crystal; space group; system; functional; remark; net spin moment [μB/atom]; expt.
Mn3Fe5; Cmm2; +6.75% shear strain between [100] and [001]; GGA-PBEsol; -; 1.6; -
V3YSr2O9; P1, #1; -; PBE+U; -; 0.1; -
Co3Fe; P4/mmm, #123; -; vdW-DF2; -; 1.8; -
CrInO3; Pna21, #33; AFM, alternating (001) planes; GGA-PBE; -; 0.0; -
VTi3O8; Cmmm, #65; initial structure: Cmmm, form 1; GGA-PBEsol; -; 0.1; -
Th2FeS5; C2/c; spins alternating (001) planes; rSCAN; -; 0.0; -
Co2PCl; R3m; at 1 GPa; LDA; doubtful: it relaxed to a cell whose proportions differ from the given one's by over 8%; 0.3; -
ZnMnNa2Sb2; P-4m2, #115; -; GGA-PBE; -; 0.0; -
Li2CoCl4; Cmmm; +1.6% uniaxial strain along [100]; LDA+U; -; 0.4; unstrained Li2CoCl4 (Cmmm): saturation moment per atom = 0.34 μB (powder, in a saturating field, 2.5 K, SQUID magnetisation at 70 kOe)
CeTl3F6; Fm-3m, #225; at a pressure of 1 GPa; GGA-PBEsol; -; 0.1; -
CdNiPd2; Pmm2, #25; -; GGA-PBEsol; -; 0.1; -
NiMnCl4; Cmmm, #65; -; r²SCAN; -; 0.5; -